SrPtCl<sub>6</sub> (space group R-3m, no. 166), on the lattice of SrPtBr6 by DFT (r2SCAN) → theoretical E<sub>g</sub>^dir 2.184 eV
HfRh<sub>5</sub> (space group Cmmm, no. 65), at 2 GPa by DFT-PBEsol → density of electronic states g(E) within roughly 0.2 eV on either side of the Fermi level 1.111 states/eV per atom
Zn<sub>3</sub>InAlS<sub>6</sub> (space group R3, no. 146) by PET-OMat-S (machine-learned potential) (remark: without LO-TO splitting) → highest phonon wavenumber at q = 0 (without LO–TO splitting) 424 cm⁻¹
ordered Mg<sub>0.25</sub>Zn<sub>0.75</sub>Se (space group C2/m, no. 12) by optPBE-vdW → theoretical energy gap 0.43 eV
FeCoB2 (space group Amm2), +3% biaxial strain in the (100) plane, other dimensions held by optB86b-vdW → density of electronic states g(E) within roughly 0.2 eV on either side of the Fermi level 0.678 states/eV per atom, mean Fermi velocity ⟨v<sub>F</sub>⟩ 2.015 10⁵ m/s, spin polarization P close to the Fermi level -32.50 %, max. atomic spin moment m<sub>s</sub> 1.036 μB
MoP (space group I4<sub>1</sub>md, no. 109) by SOGGA11 → atomic volume 14.6 Å³ per atom; vs observed: MoP (P-6m2): volume 14.35 Å³/atom (diffraction)
Lu<sub>2</sub>NiGa (space group P4/mmm, no. 123) by DFT-PBEsol → density of electronic states g(E) within roughly 0.2 eV on either side of the Fermi level 0.528 states/eV per atom, mean Fermi velocity ⟨v<sub>F</sub>⟩ 4.538 10⁵ m/s
As2SO2 (space group C2), +1.5% biaxial strain in the (001) plane by HSE06+D3 → atomic volume 20.8 Å³ per atom
Nb<sub>2</sub>In (space group I4/mmm, no. 139) by hybrid DFT (HSE06) → density of electronic states g(E) within roughly 0.2 eV on either side of the Fermi level 0.494 states/eV per atom, mean Fermi velocity ⟨v<sub>F</sub>⟩ 5.133 10⁵ m/s, Voigt–Reuss–Hill shear modulus 86.70 GPa, E<sub>VRH</sub> 216.7 GPa, elastic modulus C<sub>11</sub> 244.5 GPa, elastic modulus C<sub>12</sub> 124.5 GPa
Cu<sub>6</sub>PbWS<sub>8</sub> (space group F-43m, no. 216), on the lattice of Cu6PbWSe8 by CAM-B3LYP → theoretical energy gap 2.74 eV
C<sub>5</sub>H<sub>5</sub>BO<sub>4</sub> (space group P2<sub>1</sub>/c, no. 14), -1.2% biaxial strain in the (001) plane by r2SCAN+D3(BJ) → first-shell B bond distance (max.) 1.363 Å
La<sub>8</sub>P<sub>4</sub>Se<sub>2</sub>S (space group C2/m, no. 12), -2.4% uniaxial strain along [010], other dimensions held by HSE12+SOC → theoretical energy gap 0.00 eV
Pd<sub>7</sub>Ge<sub>3</sub>Si (space group P-6m2, no. 187) by DFT (r2SCAN) → ΔE<sub>f</sub> -0.36 eV atom⁻¹
NpH<sub>3</sub> (space group P-3m1, no. 164), +3.6% biaxial strain in the (0001) plane, other dimensions held by DFT-PBEsol → magnetic moment per atom 0.00 μ_B/atom
ZrMnO<sub>4</sub> (space group P2<sub>1</sub>/c, no. 14), on the lattice of TiMnO4 by hybrid DFT (HSE06) → magnetic moment per atom 0.00 μ_B/atom
Bi<sub>3</sub>AsS<sub>3</sub>Te<sub>3</sub> (space group Pm, no. 6) by hybrid DFT (HSE06) → theoretical E<sub>g</sub>^dir 0.875 eV
Ag2CdBr2I2 (space group P1) by GFN1-xTB (tight binding) → minimum optical phonon frequency ω<sub>min</sub> at the Γ point (imaginary modes negative) 36.51 cm⁻¹
MgLa<sub>2</sub>CoC (space group P4/mmm, no. 123) by DFT-PBEsol → elastic modulus C<sub>33</sub> 244.5 GPa, elastic modulus C<sub>44</sub> 39.18 GPa, Voigt-Reuss-Hill Poisson ratio ν<sub>VRH</sub> 0.325, aggregate compressional wave velocity V<sub>P</sub> 4.586 km s⁻¹, transverse sound velocity v<sub>t</sub> of the polycrystalline aggregate 2.338 km s⁻¹, Debye characteristic temperature from elastic data 282.2 K
C<sub>2</sub>H<sub>10</sub>BN (space group P2<sub>1</sub>/c, no. 14) by HSE06+D3 → lattice parameter along the a axis 6.866 Å, b-axis lattice constant 5.702 Å, lattice parameter c 11.96 Å, ρ<sub>calc</sub> 0.868 g cm⁻³, mean nearest-neighbour distance 1.116 Å, conventional-cell β 105.5 deg; vs observed: a = 7.045, b = 5.837, c = 12.233 Å (single crystal, 150 K, single-crystal X-ray diffraction, on the paper's own axes)
ordered Hf<sub>0.2</sub>Ti<sub>0.8</sub>C (space group R-3m, no. 166), -1.5% uniaxial strain along [11-20] by PET-OMat-S (machine-learned potential) → atomic volume 10.6 Å³ per atom
InScGe<sub>2</sub>O<sub>7</sub> (space group C2, no. 5), on the lattice of YScGe2O7 by MACE-MPA-0+D3(BJ) (machine-learned potential) → Voigt–Reuss–Hill shear modulus 49.51 GPa, E<sub>VRH</sub> 130.8 GPa, Voigt-Reuss-Hill Poisson ratio ν<sub>VRH</sub> 0.321, aggregate compressional wave velocity V<sub>P</sub> 6.291 km s⁻¹, transverse sound velocity v<sub>t</sub> of the polycrystalline aggregate 3.231 km s⁻¹, Debye characteristic temperature from elastic data 455.0 K
Cu<sub>5</sub>Al<sub>6</sub> (space group Immm, no. 71) by DFT (r2SCAN) → ΔE<sub>f</sub> -0.18 eV atom⁻¹
FeNi<sub>5</sub> (space group P-62m, no. 189) by DFT-PBEsol → atomic volume 10.5 Å³ per atom
thortveitite-type In<sub>2</sub>Ge<sub>2</sub>O<sub>7</sub> (space group C2/m, no. 12), +1.5% shear strain between [001] and [010] by r2SCAN+D3(BJ) → electron band mass 0.26 m_0